{"formula": "Bi3S3O2", "sg": "I4/mmm", "case": "under biaxial strain of +0.8% in the (001) plane", "experiment": "unstrained Bi3S3O2 (I4/mmm): a = 3.967, c = 41.285 Å (diffraction)", "xc": "r2SCAN+D3(BJ)", "cell parameter a [Å]": 3.965, "c [Å]": 42.17, "density ρ [g/cc]": 7.566, "average nearest-neighbour interatomic distance [Å]": 2.407, "minimum first-shell distance around Bi [Å]": 2.343, "maximum first-shell Bi–neighbour separation r_max [Å]": 2.824}
{"formula": "vanadium monosulfide (VS)", "sg": "P-6m2", "xc": "optB88-vdW", "near-Fermi-level density of states (DOS, window half-width ≈ 0.2 eV) [states/eV per atom]": 0.786, "⟨v_F⟩ [10⁵ m/s]": 3.323}
{"formula": "Nb4Mo", "sg": "I4/m", "case": "under biaxial strain of -0.5% in the (001) plane", "xc": "r2SCAN", "near-Fermi-level density of states (DOS, window half-width ≈ 0.2 eV) [states/eV per atom]": 1.132, "strain energy [meV per atom]": 0.679, "mean in-plane stress σ_∥ (positive = tensile) [GPa]": -1.146}
{"formula": "KBiTe2", "sg": "R3m", "case": "under 3 GPa", "xc": "evGW0@PBEsol", "theoretical smallest direct gap [eV]": 2.200}
{"formula": "Al4NPAs2", "sg": "Pm", "case": "on the lattice of Ga4NPAs2", "xc": "HSE12", "theoretical smallest direct gap [eV]": 0.670}
{"formula": "Ca4N2HI", "sg": "R-3m", "xc": "LDA (VWN)", "harmonic mean of the directional hole effective masses [m_0]": 0.553}
{"formula": "RbSnInBr4Cl2", "sg": "C2", "case": "-0.8% biaxial strain in the (001) plane", "xc": "PBEsol", "theoretical bandgap energy [eV]": 2.05}
{"formula": "WMoRh2", "sg": "P4/mmm", "xc": "r2SCAN", "cell parameter a [Å]": 2.731, "c [Å]": 7.806, "density ρ [g/cc]": 13.85, "average nearest-neighbour interatomic distance [Å]": 2.731}
{"formula": "Zr6HfAl", "sg": "P-6m2", "xc": "HSE06", "elastic stiffness coefficient c33 [GPa]": 189.1, "elastic stiffness coefficient c44 [GPa]": 52.14, "isotropic Poisson ratio (VRH)": 0.279, "speed of sound (longitudinal, polycrystalline) [km/s]": 4.952, "v_t (polycrystal) [km/s]": 2.741, "elastic Debye temperature θ_D [K]": 322.8}
{"formula": "Sc2InN3", "sg": "Pmmm", "xc": "HLE17", "theoretical bandgap energy [eV]": 1.16}
{"formula": "V2In", "sg": "I4/mmm", "case": "[001] axis strained uniaxially by +3%", "xc": "PBEsol", "phonon-limited basal-plane resistivity at 300 K [uOhm cm]": 12.19, "phonon contribution to the c-axis resistivity at 300 K [uOhm cm]": 84.78, "electron-phonon interaction constant lambda": 0.270, "mean free path l_e of conduction electrons at 300 K [nm]": 7.292}
{"formula": "NaLiMgSe2", "sg": "I-4m2", "xc": "TM", "E_f [eV per atom]": -1.16}
{"formula": "Hg2MgSSe2", "sg": "P3m1", "xc": "PBEsol", "lowest Γ-point phonon frequency excluding acoustic modes (imaginary reported as negative) [cm-1]": 17.88}
{"formula": "corundum-type indium sulfide", "case": "under biaxial strain of -0.5% in the (10-10) plane", "experiment": "unstrained In2S3 (R-3c): volume = 21.83 Å³/atom (diffraction)", "xc": "PET-MAD-S 1.6+D3(BJ) (machine-learned potential)", "volume per atom [A^3/atom]": 21.8}
{"formula": "NaP3", "sg": "I4/mcm", "xc": "M06-SX", "theoretical smallest direct gap [eV]": 1.512}
{"formula": "SiPtO4", "sg": "P2/m", "xc": "PBEsol", "lowest Γ-point phonon frequency excluding acoustic modes (imaginary reported as negative) [cm-1]": 102.4}
{"formula": "MgLaZn", "sg": "P-62m", "xc": "PBEsol", "volume per atom [A^3/atom]": 24.2}
{"formula": "CaAg2Ge", "sg": "R-3m", "xc": "HSE06", "theoretical bandgap energy [eV]": 0.00}
{"formula": "In4Al3GaO12", "sg": "P-1", "xc": "SevenNet-0 (machine-learned potential)", "Hill-averaged shear modulus G_H [GPa]": 81.34, "E_Hill [GPa]": 210.8, "isotropic Poisson ratio (VRH)": 0.295, "speed of sound (longitudinal, polycrystalline) [km/s]": 6.610, "v_t (polycrystal) [km/s]": 3.561, "elastic Debye temperature θ_D [K]": 542.6}
{"formula": "YCo2SiAs", "sg": "I4mm", "case": "with the lattice vectors of YCo2SiP", "xc": "mBEEF", "near-Fermi-level density of states (DOS, window half-width ≈ 0.2 eV) [states/eV per atom]": 0.412, "spin polarization near E_F [%]": 21.92, "largest atomic spin magnetic moment [μ_B]": 0.667}
{"formula": "NaGeAs", "sg": "P3m1", "xc": "PET-OMat-S (machine-learned potential)", "elastic stiffness coefficient c44 [GPa]": 10.37, "isotropic Poisson ratio (VRH)": 0.267, "speed of sound (longitudinal, polycrystalline) [km/s]": 3.805, "v_t (polycrystal) [km/s]": 2.146, "elastic Debye temperature θ_D [K]": 244.7}
{"formula": "CoRh4Ti5", "sg": "P4/mmm", "xc": "r2SCAN", "volume per atom [A^3/atom]": 14.4}
{"formula": "SnMo3S6Te2", "sg": "P3m1", "xc": "rVV10", "near-Fermi-level density of states (DOS, window half-width ≈ 0.4 eV) [states/eV per atom]": 0.149}
{"formula": "lithium gallium selenide (LiGaSe2)", "sg": "I-42d", "experiment": "band gap = 3.4 eV (powder, optical band gap)", "xc": "HSE06", "theoretical bandgap energy [eV]": 3.18}